With DD-r2SCANH, we obtain for thiourea (CH4N2S) in Pnma a computed Eg of 6.25 eV.

Calculations on C6H14N2Te10 in P-1 (-0.8% axial strain in the [100] direction) with rVV10 yield a volume of 17.8 A^3/atom.

With GGA-PBEsol, we obtain for Rh4CuZnGa2 in I4mm an enthalpy of formation of -0.49 eV atom⁻¹.

With HISS, we obtain for UCdO4 in Cmmm a computed Eg of 4.75 eV.

With PET-OMat-S (machine-learned potential), we obtain for InAu2Sb3 in Imm2 (remark: without LO-TO splitting) a top zone-centre optical mode of 155 1/cm.

Calculations on BaSrCo4O8 in P-31m with r²SCAN (remark: not the ground state) yield a largest single-site spin moment (m_max) of 2.960 μ_B.

With SevenNet-0 (machine-learned potential), we obtain for YCu2O4 in I41/a ((001) plane strained biaxially by +3%) a volume of 11.6 A^3/atom.

Calculations on SnSeTe in I212121 with HSE yield a computed lowest direct bandgap of 2.018 eV.

Calculations on CoCuIn in I4mm with WC yield a lowest ω_opt(Γ) (< 0 if imaginary) of 154.9 1/cm.

With r²SCAN, we obtain for antifluorite dimagnesium carbide a volume of 13.2 A^3/atom.

With MS-PBEl, we obtain for NbPt5Zn2 in I4/mmm a density of states within about 0.2 eV of the Fermi energy of 0.400 states/eV per atom.

Calculations on carbon dioxide (CO2) in C2/c (at 6 GPa) with LDA yield a volume of 10.4 A^3/atom. When CO2 (Pa-3) at ambient pressure is measured, the volume is 14.82 Å³/atom (150 K, diffraction).

Calculations on MnFe2Pd2Ni7 in Pmm2 (+1.5% biaxial strain in the (001) plane) with GGA-PBEsol yield a unit cell dimension a of 3.636 Å, a unit-cell edge length b of 3.649 Å, a c of 10.52 Å, a density of 9.406 g/cm^3, a nearest-neighbor distance averaged over all atoms of 2.491 Å and a min. Pd–1NN distance of 2.546 Å.

Calculations on vacancy-ordered double perovskite Cs2TeBr6 in Fm-3m (+1.5% uniaxial strain along [001]) with HSE yield a computed lowest direct bandgap of 3.034 eV.

With r²SCAN, we obtain for InGa4AlAs6 in Pmm2 an electron band mass of 0.06 m_0.

Calculations on Sr2RuCuZn6 in C2/m with r²SCAN yield a volume of 20.5 A^3/atom.